Computed values

| formula | space group | system | theory | formation energy [eV atom⁻¹] | experiment |
|---|---|---|---|---|---|
| CaNi2O4 | Imma | - | r2SCAN+U | -1.6 | - |
| double perovskite Ba2ScNbO6 | Fm-3m | - | PBE | -3.1 | - |
| orthorhombic Cd2SnO4 | - | - | r2SCAN | -1.5 | - |
| BaCrCl4 | I4/mcm | - | r2SCAN+rVV10 | -2.2 | - |
| Sr2MnI2F4 | I4/mmm | - | r2SCAN+rVV10 | -3.0 | - |
| Ba2H3PO3(HPO3)2 | P1 | no spin | r2SCAN | -2.0 | - |
| Na2MnCl5 | C2/m | - | r2SCAN+U | -1.7 | - |
| Fe2TcO3Cl4 | Immm | - | r2SCAN+U+rVV10 | -1.3 | - |
| NiFeCrO4 | Imma | - | r2SCAN+U | -1.9 | - |
| Ba2BiO2(AsO4) | Amm2 | - | HSE06 | -2.0 | - |
| HfCo3B2 | Cmmm | ISPIN = 1 | PBE | -0.6 | - |
| BaNb2O6 | Pbam | - | r2SCAN | -3.1 | - |
| Sb6O13 | Imm2 | - | PBEsol | -1.3 | Sb6O13 (Fd-3m): formation enthalpy = -2806.8 kJ/mol, or -1.5311 eV/atom (298 K) |
| SbI3Cl6 | C2 | - | r2SCAN+D4 | -0.6 | - |
| TaBe | Pm-3m | - | PBE | 0.1 | - |
| RbICl | P42/m | - | PBE | -1.3 | - |
| Cs2PtTe2 | Cmcm | - | optB86b-vdW | -0.8 | - |
| CdI3Br | Fddd | - | PBE | -0.4 | - |
| CaRu4B4 | P42/n | - | r2SCAN | -0.4 | - |
| CrB-type CaSi | Cmcm | - | r2SCAN | -0.6 | formation enthalpy = -99.2 kJ/mol (give or take 0.023, at 298 K, from vapour pressures by Knudsen effusion) |
| Ag3Sb | I41/amd | - | r2SCAN | 0.1 | Ag3Sb (phase not stated): formation enthalpy = -0.0596 eV/atom (298 K) |
| MgNi3InSe2 | R-3m | - | r2SCAN | -0.5 | - |
| CsTl2I4 | I4/mmm | - | r2SCAN+rVV10 | -0.9 | - |
| BaS2O7 | P-1 | - | HSE06 | -1.9 | - |